With LDA, we obtain for K3H2F (P-3m1, No. 164) an average volume per atom of 19 Å³/atom. With WC, we obtain for V2TiSiC4 (P3m1, No. 156) (+2.25% strain applied along the [0001] axis) an electronic density of states near the Fermi level (within about 0.2 eV) of 0.555 states/eV per atom, an E_strain of 4.098 meV/atom and a uniaxial stress (+ tensile, − compressive) of 5.312 GPa. With HSEsol, we obtain for VZrPtS6 (P3m1, No. 156) a maximum local spin moment of 1.287 μB. With r2SCAN, we obtain for GdSc3In2N6 (P3m1) a hole effective mass mh* harmonically averaged over directions of 0.443 m_0 and a maximum local spin moment of 6.763 μB. Calculations on WSiGe (P3212, No. 153) with LDA yield a calculated E_gap of 0.0 eV. Calculations on LaYCu2O4 (P-3m1, No. 164) with HSE06 yield a calculated min. direct gap of 3.992 eV. With HSE06, we obtain for delafossite AgInO2 (-1% strain applied along the [11-20] axis) an average volume per atom of 15 Å³/atom. As measured, unstrained AgInO2 (R-3m) has a volume of 14.63 Å³/atom (diffraction). With HSE06, we obtain for Rb4NbO4 (C2/m, No. 12) a calculated E_gap of 0.0 eV. With LDA, we obtain for Y2SiMoO8 (I-4, No. 82) (remark: doubtful) a hole effective mass mh* harmonically averaged over directions of 3.998 m_0. With PET-OMAD-S (machine-learned potential), we obtain for Ba2CuO2I (R-3m, No. 166) an elastic modulus C44 of 10.73 GPa, a polycrystalline Poisson's ratio ν (Hill average) of 0.355, a polycrystalline longitudinal elastic wave velocity vl of 3.382 km s⁻¹, a polycrystalline transverse sound velocity of 1.605 km s⁻¹ and an elastic Debye temperature θD of 179.1 K. Calculations on TaAuCu (P-6m2, No. 187) with EAM (force field) yield a bulk modulus B0 of 140 GPa. With PBEsol, we obtain for LaNiSi (I41md, No. 109) (remark: without LO-TO splitting) a highest phonon wavenumber at q = 0 (without LO–TO splitting) of 324 cm⁻¹.